Calculated properties

r²SCAN gives Pd5Au2Cu [I4/mmm] (under uniaxial strain of +2.25% in the [100] direction) an electronic density of states near the Fermi level (within about 0.2 eV) of 0.936 states/eV per atom, an elastic strain energy of 2.983 meV per atom and a uniaxial normal stress (compression negative) of 2.566 GPa.

r²SCAN gives Ta4Rh [I4/m] (biaxial ε∥ = -3%, (001) plane) an electronic density of states near the Fermi level (within about 0.2 eV) of 0.654 states/eV per atom, an elastic strain energy of 31.00 meV per atom and an avg. in-plane stress (+ = tension) of -9.815 GPa.

PET-OMat-S (machine-learned potential) gives ordered Cs2Rb0.5K0.5As [P-62m] (remark: without LO-TO splitting) a top zone-centre optical mode of 103 cm⁻¹.

TASK predicts that ScHfCoZn [P4mm] (AFM, alternating (001) planes) has an electronic density of states near the Fermi level (within about 0.4 eV) of 0.463 states/eV per atom.

HSE predicts that TlCu2InCl6 [R-3] (-1.5% uniaxial strain along [11-20]) has a calculated minimum vertical band gap of 2.890 eV, an elastic strain energy of 0.350 meV per atom and a uniaxial normal stress (compression negative) of -0.221 GPa.

HSE gives ordered In0.5Ga0.375Al0.125As [P-4m2] (under uniaxial strain of -1.5% in the [110] direction) a lattice parameter a of 4.137 Å, a c of 23.76 Å, a volumetric mass density of 5.288 g cm⁻³, an average nearest-neighbor distance ⟨dNN⟩ of 2.514 Å, a shortest bond length from In to its first coordination sphere of 2.615 Å and a distance from indium to the furthest atom in its first coordination sphere of 2.617 Å.

PET-OMat-S (machine-learned potential) gives Co4CP [Fddd] a ΔEf of -0.1 eV per atom.

r2SCAN+rVV10 predicts that ordered Ga2Se2Te0.5S0.5 [C2/m] has a mean bond length between the Ga site and its 6 nearest neighbours of 2.684 Å.

HSE predicts that Pd3Ni3GeSi5 [P4mm] (under uniaxial strain of -2.4% in the [110] direction) has a volume of 13 Å³/atom.

HSE gives CaGa2SiO6 [Cc] a calculated minimum vertical band gap of 5.278 eV.

PBEsol+DMFT gives Mn5Si2Al [I4/mmm] a largest persistent d-electron local moment in the paramagnet of 2.238 μB and an instantaneous d-shell moment (maximum over sites) of 2.736 μB.

AM05 predicts that Hf2CrMn3 [R-3m] (biaxial ε∥ = +2.4%, (10-10) plane) has a calculated energy band gap of 0.0 eV.

AM05 predicts that Hf2ZrPbO8 [P-42m] has an average electron effective mass of 0.90 mₑ.

HSE06+D3(BJ) gives InGaS3 [Cmc21] a calculated minimum vertical band gap of 2.959 eV. Measurements on InGaS3 (P61) find a band gap of 2.73 eV (imaging spectroscopic ellipsometry).

r²SCAN gives ordered Hf0.25Zr0.75TiGe [Amm2] (biaxial ε∥ = -2.4%, (010) plane) a distance from hafnium to the furthest atom in its first coordination sphere of 2.816 Å and a lattice strain perpendicular to the (010) planes of 1.655 %.

HSE06+D3(BJ) gives C7H6IN3O4S2 [P1] a calculated minimum vertical band gap of 4.293 eV.

GGA-PBEsol gives Fe9Al2Ge [P-3m1] a volumetric mass density of 7.480 g cm⁻³, an average nearest-neighbor distance ⟨dNN⟩ of 2.535 Å, a lattice parameter a of 5.087 Å, a c of 6.232 Å and a mean bond length between the Ge site and its 12 nearest neighbours of 2.543 Å.

HSEsol predicts that MoF3 (molybdenum(III) fluoride) [Pm-3m] has a maximum atom-resolved spin moment of 2.612 μB. Experimentally, MoF3 (distorted ReO3 type, R-3c) has an ordered moment of 3 μB (for Mo).

r²SCAN gives KMg4PAs2 [P4/mmm] (under an applied pressure of 1 GPa) an average electron effective mass of 0.40 mₑ.

rev-vdW-DF2 gives ordered In0.625Ga0.375Te0.5Se0.5 [P3m1] (biaxial ε∥ = -1.5%, (0001) plane) an elastic strain energy of 3.225 meV per atom and an avg. in-plane stress (+ = tension) of -1.058 GPa.

HSE06+D3 predicts that C5H6N2O4 [P-1] (under an applied pressure of 3 GPa) has a volume of 8 Å³/atom. When C5H6N2O4 (P-1) at ambient pressure is measured, the volume is 9.88 Å³/atom (293 K, diffraction).

HSE gives CsRbLi2GeO4 [P-1] a calculated energy band gap of 5.5 eV.

HSE predicts that Ca2Cr2O5 [P4/mmm] (remark: not the ground state) has a magnetic moment per atom of 0.7 μB per atom.

r2SCAN+rVV10 gives TaSnTeS2Se [Cm] a ΔEf of -0.6 eV per atom.